Simulation summary

LuGdO3 [P3m1, trigonal] ((1+1) SL) was studied in PBEsol (remark: doubtful), where its average electron effective mass equals 8.74 m_e. GeS2 [I-42d] was studied in PBEsol, where its cell volume per atom equals 23.3 Å³/atom. In the lab, GeS2 (I-42d) shows a volume of 22.88 Å³/atom (diffraction).